ordered Ga0.5Al0.5P0.75As0.25 in Amm2, [010] axis strained uniaxially by -1.2% | CHGNet 0.3.0 (machine-learned potential) | V/N 21.3 Å³/atom
LaO12Sb5 in R-3m, (0001) in-plane biaxial strain of +2.4% | DFT-PBEsol (remark: doubtful) | electron effective mass m* 1.52 mₑ
LaNbO6Sr2 in P4/mmm | DFT-PBE (remark: without LO-TO splitting) | ω_max(Γ) 771 cm⁻¹
FeCoPt6 in P4mm | DFT-PBE | average DOS within approximately ±0.4 eV of the Fermi level 1.194 states/eV per atom | max. atomic spin moment m_s 3.192 μB
MgO3Zn2 in C2, C2 chemical order, 56% hetero-pairs | MACE-MPA-0 (machine-learned potential) | formation energy from the elements -1.97 eV per atom
BaO6Sc2Ti in R32 | DFT-PBE | electron effective mass m* 1.07 mₑ
MgTe in Fm-3m, external pressure of 3 GPa | DFT-PBE | theoretical lowest direct band-gap energy E_dir 2.408 eV [measured: MgTe (F-43m) at ambient pressure: band gap = 3.67 eV (2 K)]
Pd2RuSi8Ti in P2/m, external pressure of 4 GPa | DFT-PBEsol | average DOS within approximately ±0.4 eV of the Fermi level 0.397 states/eV per atom
Ca2Ni2O7Si in P-421m | PBE+U | V/N 13.0 Å³/atom
ordered W0.8Mo0.2C in Cm, [010] axis strained uniaxially by -3% | DFT-r2SCAN | V/N 10.3 Å³/atom
Ga3ScO6 in R-3 | MACE-MPA-0+D3(BJ) (machine-learned potential) | V/N 10.3 Å³/atom
Ga4AlN5 in R-3m | DFT-PBEsol | electron effective mass m* 0.26 mₑ